Calculated properties

DFT-LDA gives a neutral vacancy on the copper sublattice (next to 6 Ca and 3 Mg) in CaMgCu (P31m) (27 atoms per supercell, pure elements as reference) (remark: doubtful: it includes the strain energy of another functional's geometry) a formation energy E_f of 0.32 eV.

GGA-PBEsol gives a Mn2ZnC(11-20) slab (R3m) (d_slab = 4.2 Å) a D(E) averaged from about 0.2 eV below to about 0.2 eV above EF of 0.668 states/eV per atom, a spin polarisation in the vicinity of the Fermi level of -12.61 % and a maximum site-projected spin moment of 2.466 Bohr magnetons.

Experiment gives undoped CuCNS (P63mc) a band gap of 3.6 eV. r2SCAN+rVV10 predicts that antimony substituting for copper in 2H beta-CuCNS (site fraction 1/8) has a calculated largest Eg near the Fermi energy of 0.931 eV and a calculated energy of the lowest unoccupied state relative to the highest occupied state of 0.931 eV.

GGA-PBEsol predicts that the (100) surface of ScNi2Ge2 (I4/mmm) (5.8 Å film) has a work function φ of 4.36 eV.

BEEF-vdW gives a Rh4Co(10-11) slab (R-3m) (d_slab = 9.2 Å) a net magnetization of 0.46 μB per atom.

optPBE-vdW gives Ti5VSn2O2 (Amm2) a D(E) averaged from about 0.4 eV below to about 0.4 eV above EF of 0.788 states/eV per atom.

GGA-PBEsol predicts that HfV6Sn6 (P6/mmm) has a stiffness matrix element C33 of 285.6 GPa, a stiffness matrix element C44 of 81.62 GPa, a Hill-averaged Poisson ratio of 0.234, a longitudinal sound velocity vl (polycrystalline) of 5.465 km s⁻¹, a transverse acoustic velocity vT in polycrystalline form of 3.220 km s⁻¹ and a Debye temperature derived from elastic moduli of 408.9 K.

vdW-DF2 predicts that calcium substituting for yttrium (next to 1 Sc, 8 Y and 4 Zn) in Y2ScZn (P4mm) (site fraction 1/16) has a D(E) averaged from about 0.4 eV below to about 0.4 eV above EF of 1.327 states/eV per atom.

vdW-DF2 gives NbMo6 (R-3) a D(E) averaged from about 0.4 eV below to about 0.4 eV above EF of 0.602 states/eV per atom.

HSE06 hybrid DFT gives a neutral O vacancy (site 1 of 2) in MgY2HfO6 (R3) (40-atom cell) a calculated largest Eg near the Fermi energy of 3.555 eV and a calculated energy of the lowest unoccupied state relative to the highest occupied state of 2.428 eV.

GGA-PBEsol predicts that a Hf3BSe3(010) slab (P21/m) (d_slab = 3.6 Å) has a work function φ of 4.29 eV.

HSE06 hybrid DFT predicts that CsKSiH6 (F-43m) has a calculated band-gap energy of 3.21 eV.

DFT-LDA predicts that lanthanum substituting for strontium in SrYIr4 (F-43m) (site fraction 1/4) has a D(E) averaged from about 0.4 eV below to about 0.4 eV above EF of 0.755 states/eV per atom.

r2SCAN+D3(BJ) predicts that a NbAu(100) slab (Cmme) (d_slab = 5.4 Å) has a work function φ of 4.24 eV.

DFT-LDA gives a VCr2(001) slab (I4/mmm) (d_slab = 8.6 Å) a D(E) averaged from about 0.2 eV below to about 0.2 eV above EF of 0.740 states/eV per atom, a spin polarisation in the vicinity of the Fermi level of 8.12 % and a maximum site-projected spin moment of 1.909 Bohr magnetons.

DD-PBE0 predicts that iridium substituting for gallium in beta-gallium monoselenide (P63/mmc) (site fraction 1/16) (remark: doubtful) has a total spin magnetic moment of the cell of 0.500 Bohr magnetons and a maximum site-projected spin moment of 0.258 Bohr magnetons.

r2SCAN meta-GGA predicts that lead substituting for gallium (8-fold site) in La2YPt4Ga3 (C222) (site fraction 1/9) (remark: doubtful) has a substitutional energy of 0.23 eV.

HSEsol gives a FeCo3Pd2(10-10) slab (P-3m1) (d_slab = 6.8 Å) a calculated band-gap energy of 0.00 eV.

HSE06 hybrid DFT gives a CaCoPdGe2(100) slab (I-4m2) (d_slab = 8.1 Å) a calculated band-gap energy of 0.00 eV.

r2SCAN meta-GGA predicts that a Pb2SeO4F2(001) slab (C2/c) (d_slab = 8.3 Å) has a γ_surf of 0.32 J/m2.

GGA-PBEsol predicts that BaPd2GeAs (I4/mmm) has a min. optical phonon freq. at Γ (imag. as negative) of 65.68 cm^-1.

GGA-PBEsol gives MoFe4Rh (F-43m) (remark: doubtful) a net magnetization of 0.97 μB per atom.

HSE03 gives a Ti2VSn(110) slab (P4/mmm) (d_slab = 7.0 Å) a calculated band-gap energy of 0.00 eV.

optB88-vdW predicts that an Au6InSn3(110) slab (Cmc21) (d_slab = 13.9 Å) (remark: doubtful: it includes the strain energy of another functional's geometry) has a γ_surf of 0.69 J/m2.